DFT results

Hf$_2$ScZr (Pmm2), on the lattice of LuHf2Zr by GGA-PBEsol → average nearest-neighbor distance ⟨d$_{NN}$⟩ 3.139 Å, ⟨d⟩ from the Sc site to its 12 NNs 3.188 Å
Li$_2$O$_6$TeZr (R3) by GGA-PBEsol (remark: doubtful) → average nearest-neighbor distance ⟨d$_{NN}$⟩ 1.962 Å, lattice constant c 13.90 Å, ⟨d⟩ from the Te site to its 6 NNs 1.943 Å; vs lab value: a = 5.172, c = 13.847 Å (diffraction)
B$_4$P$_3$Sb (P-43m), +3% biaxial strain in the (110) plane, other dimensions held by GGA-PBE → average nearest-neighbor distance ⟨d$_{NN}$⟩ 2.056 Å, smallest first-neighbour distance of boron 2.032 Å, largest B–ligand distance in the first coordination shell 2.230 Å
V2O5 (Pmmn), +2% uniaxial strain along [100], other dimensions held by DFT-LDA → average nearest-neighbor distance ⟨d$_{NN}$⟩ 1.698 Å, smallest first-neighbour distance of oxygen 1.592 Å, largest O–ligand distance in the first coordination shell 2.011 Å
LaSr (Cmmm), on the lattice of SrEu by GGA-PBEsol → average nearest-neighbor distance ⟨d$_{NN}$⟩ 3.876 Å, ⟨d⟩ from the La site to its 8 NNs 3.880 Å
HfO$_8$Ta$_3$ (Pmmm), on the lattice of HfV3O8 by GGA-PBEsol → average nearest-neighbor distance ⟨d$_{NN}$⟩ 1.928 Å, ⟨d⟩ from the Ta site to its 6 NNs 1.961 Å
HfO$_9$Sr$_3$Ti$_2$ (Cmmm), +2% biaxial strain in the (001) plane, other dimensions held by GGA-PBEsol → average nearest-neighbor distance ⟨d$_{NN}$⟩ 2.128 Å, smallest first-neighbour distance of oxygen 1.958 Å, largest O–ligand distance in the first coordination shell 2.086 Å
Si$_2$TiV (Cmmm), on the lattice of HfTiSi2 by GGA-PBE → average nearest-neighbor distance ⟨d$_{NN}$⟩ 2.648 Å, ⟨d⟩ from the V site to its 12 NNs 2.822 Å
SnS2, sheet, +1% biaxial strain in its plane by GGA-PBEsol → average nearest-neighbor distance ⟨d$_{NN}$⟩ 2.577 Å, z$_{max}$ − z$_{min}$ of the atomic positions 2.923 Å, smallest first-neighbour distance of tin 2.577 Å, largest Sn–ligand distance in the first coordination shell 2.577 Å
Fe$_2$HfO$_6$Sr (R3), +3% biaxial strain in the (0001) plane, other dimensions held by r²SCAN → average nearest-neighbor distance ⟨d$_{NN}$⟩ 2.033 Å, smallest first-neighbour distance of strontium 2.470 Å, largest Sr–ligand distance in the first coordination shell 2.695 Å
N$_4$Nb$_3$Ta (Pm), +1% uniaxial strain along [010], other dimensions held by GGA-PBE → average nearest-neighbor distance ⟨d$_{NN}$⟩ 2.056 Å, smallest first-neighbour distance of tantalum 2.103 Å, largest Ta–ligand distance in the first coordination shell 2.131 Å
tetragonal NbHfBa2O6 (P4/mmm, no. 123), shear strain of +6.75% between the [001] and [110] directions by GGA-PBEsol → average nearest-neighbor distance ⟨d$_{NN}$⟩ 2.206 Å, smallest first-neighbour distance of niobium 2.034 Å, largest Nb–ligand distance in the first coordination shell 2.059 Å
As$_2$B$_3$GaN$_2$ (Pmm2), on the lattice of GaB3N2P2 by rVV10 → average nearest-neighbor distance ⟨d$_{NN}$⟩ 1.607 Å, average distance from the As site to its first coordination shell 1.924 Å
Cd$_2$S$_2$SeZn (P3m1), +2.25% biaxial strain in the (0001) plane, other dimensions held by GGA-PBEsol → average nearest-neighbor distance ⟨d$_{NN}$⟩ 2.505 Å, smallest first-neighbour distance of sulfur 2.475 Å, largest S–ligand distance in the first coordination shell 2.554 Å
Hf$_2$O$_8$TiZr (C2/m), -2.25% biaxial strain in the (001) plane, other dimensions held by GGA-PBE → average nearest-neighbor distance ⟨d$_{NN}$⟩ 1.998 Å, smallest first-neighbour distance of hafnium 2.038 Å, largest Hf–ligand distance in the first coordination shell 2.073 Å
NV$_2$ (I4$_1$/amd), +2.25% shear strain between [110] and [001] by GGA-PBEsol → average nearest-neighbor distance ⟨d$_{NN}$⟩ 1.928 Å, smallest first-neighbour distance of nitrogen 1.928 Å, largest N–ligand distance in the first coordination shell 1.985 Å
MnNi$_6$Pt$_5$ (P4/mmm), +2% biaxial strain in the (001) plane, other dimensions held by r²SCAN → average nearest-neighbor distance ⟨d$_{NN}$⟩ 2.623 Å, smallest first-neighbour distance of platinum 2.632 Å, largest Pt–ligand distance in the first coordination shell 2.771 Å
GePt$_2$Si (P2$_1$/m), on the lattice of Ni2GeSi by GGA-PBE → average nearest-neighbor distance ⟨d$_{NN}$⟩ 2.366 Å, ⟨d⟩ from the Pt site to its 10 NNs 2.547 Å
rock-salt InN, -2.25% biaxial strain in the (001) plane, other dimensions held by GGA-PBEsol → average nearest-neighbor distance ⟨d$_{NN}$⟩ 2.268 Å, smallest first-neighbour distance of nitrogen 2.268 Å, largest N–ligand distance in the first coordination shell 2.320 Å
PdTaNbS6, sheet, +4% biaxial strain in its plane by GGA-PBEsol → average nearest-neighbor distance ⟨d$_{NN}$⟩ 2.417 Å, z$_{max}$ − z$_{min}$ of the atomic positions 3.505 Å, smallest first-neighbour distance of palladium 2.338 Å, largest Pd–ligand distance in the first coordination shell 2.372 Å
InGaAlN3 (Imm2), +3.6% biaxial strain in the (001) plane, other dimensions held by GGA-PBEsol → average nearest-neighbor distance ⟨d$_{NN}$⟩ 2.013 Å, smallest first-neighbour distance of nitrogen 1.960 Å, largest N–ligand distance in the first coordination shell 2.181 Å
HfSTe$_3$W (P-3m1), on the lattice of WMoSTe3 by rev-vdW-DF2 → average nearest-neighbor distance ⟨d$_{NN}$⟩ 2.672 Å, ⟨d⟩ from the Hf site to its 6 NNs 2.697 Å
Fe$_2$Ni$_2$PdPt (P2/m), +2.25% shear strain between [001] and [010] by GGA-PBE → average nearest-neighbor distance ⟨d$_{NN}$⟩ 2.511 Å, smallest first-neighbour distance of platinum 2.648 Å, largest Pt–ligand distance in the first coordination shell 2.698 Å
CaO$_2$Sn, two-dimensional crystal by GGA-PBE → average nearest-neighbor distance ⟨d$_{NN}$⟩ 2.166 Å, z$_{max}$ − z$_{min}$ of the atomic positions 2.043 Å, a-axis lattice constant 4.418 Å, lattice constant b 7.330 Å, ⟨d⟩ from the Ca site to its 4 NNs 2.270 Å